Computed values

Crystal  Symmetry  Case  Functional  Remark  Result  experimental value
hexagonal CdYAl  P63/mmc  -  DFT (PBEsol)  -  volume per atom 22.1 Å3/atom  -
monoclinic ScBiSb2Se2Te4  Pm  -  rVV10  -  E_f -0.50 eV/atom  -
monoclinic Si5GeS12  C2  -  DFT (PBEsol)  -  highest phonon frequency at q = 0 for the cell used in the calculation 594.7 cm-1; mixing energy relative to GeS2 and SiS2 in the Fdd2 structure -2.414 meV atom⁻¹  -
orthorhombic ZnCd2Te3  Cmc21  -  AM05  -  electron effective mass m* 0.07 m_e  -
half-Heusler lithium zinc phosphide  -  at 3 GPa  r2SCAN meta-GGA  -  unit-cell edge length a 5.627 Å; theoretical density 3.850 g cm⁻³; nearest-neighbor distance averaged over all atoms 2.437 Å; shortest Li nearest-neighbour distance 2.437 Å; first-shell Li bond distance (max.) 2.437 Å; (V − V_0)/V_0 -3.906 %  LiZnP (filled zincblende, F-43m) at ambient pressure: a = 5.76 Å
W5Ag  Cmmm  +2% biaxial strain in the (001) plane, other dimensions held  HSE06 hybrid DFT  -  density of electronic states g(E) within roughly 0.2 eV on either side of the Fermi level 0.605 states/eV per atom; ΔE vs. the undeformed cell 24.96 meV atom⁻¹; mean in-plane stress σ_∥ (positive = tensile) 11.74 GPa  -
monoclinic Pt3S4TeSe  Cm  -  r²SCAN+rVV10  doubtful: it includes the strain energy of another functional's geometry  E_f -0.46 eV/atom  -
RbNaZn2P2  P4mm  -  HSE06 hybrid DFT  -  lowest zone-center optical phonon frequency (negative if imaginary) 75.65 cm-1  -
beta-cristobalite silica  I-42d  -  DFT (PBEsol)  without LO-TO splitting  highest optical phonon frequency at Γ 1109 cm-1  SiO2 (rutile (stishovite), P42/mnm): highest zone-centre phonon = 967 cm⁻¹ (Raman scattering)
orthorhombic SbPO4 (antimony phosphate)  Cmcm  -  r2SCAN meta-GGA  -  volume per atom 13.9 Å3/atom  -
MgHgS2  C2/m  -  PET-OMat-S (machine-learned potential)  -  volume per atom 24.9 Å3/atom  -
trigonal Ti3SO5  P31m  -  rVV10  -  calculated band-gap energy 1.94 eV  -
Al6P2AsSb3  P3m1  -  PET-OMAD-S (machine-learned potential)  -  c44 26.92 GPa; Poisson's ratio ν_H in the Hill approximation 0.288; empirically predicted hardness H_V 4.605 GPa; v_L (polycrystal) 5.275 km/s; transverse sound velocity v_t of the polycrystalline aggregate 2.877 km/s; Debye temperature Θ_D from the average sound velocity 327.0 K  -
tetragonal Sc2PdAu3  P4mm  -  HISS  -  volume per atom 18.0 Å3/atom  -
orthorhombic As2S5 (arsenic pentasulfide)  Fdd2  -  r2SCAN meta-GGA  -  calculated minimum direct energy gap 2.479 eV  -
rhombohedral Hf2NbCN  R3m  -  DFT (PBEsol)  -  basal-plane ρλ 34.59 10⁻¹⁶ Ω m²; c-axis resistivity scaling figure of merit (ρ_0λ) 25.32 10⁻¹⁶ Ω m²; Poisson's ratio ν_H in the Hill approximation 0.257; v_L (polycrystal) 5.817 km/s; transverse sound velocity v_t of the polycrystalline aggregate 3.326 km/s; Debye temperature Θ_D from the average sound velocity 462.6 K  -
HfCrC  P3m1  -  DFT (PBEsol)  without LO-TO splitting  highest optical phonon frequency at Γ 617 cm-1  -
monoclinic Tl2HSBr  P21/m  under uniaxial strain of +1% in the [100] direction  HSE06 hybrid DFT  -  calculated band-gap energy 2.44 eV  -
orthorhombic K4IBrCl2F4  Amm2  -4.5% biaxial strain parallel to (001)  DFT (PBEsol)  -  volume per atom 23.2 Å3/atom  -
Cd3Zn2S4Te  Imm2  -  SevenNet-l3i5 (machine-learned potential)  -  G_VRH 17.86 GPa; aggregate Young's modulus Y (VRH) 48.20 GPa; highest phonon frequency at q = 0 for the cell used in the calculation 285.0 cm-1; Poisson's ratio ν_H in the Hill approximation 0.349; v_L (polycrystal) 4.022 km/s; transverse sound velocity v_t of the polycrystalline aggregate 1.937 km/s  -
monoclinic Ba2SrWO6  C2/m  -  DFT (PBEsol)  -  volume per atom 15.5 Å3/atom  -
hexagonal Pt5In  P-62m  +1.6% (0001) biaxial strain, out-of-plane dimension fixed  DFT (PBEsol)  without LO-TO splitting  highest optical phonon frequency at Γ 170 cm-1  -
Ta2Ti2VN5  P-6m2  -  DFT (PBEsol)  -  density of electronic states g(E) within roughly 0.2 eV on either side of the Fermi level 0.518 states/eV per atom; G_VRH 209.9 GPa; aggregate Young's modulus Y (VRH) 516.6 GPa; c11 591.5 GPa; c12 190.0 GPa; c13 124.2 GPa  -
cubic ZnTiF6 (zinc hexafluorotitanate)  Fm-3m  -  MS1  -  volume per atom 14.9 Å3/atom  -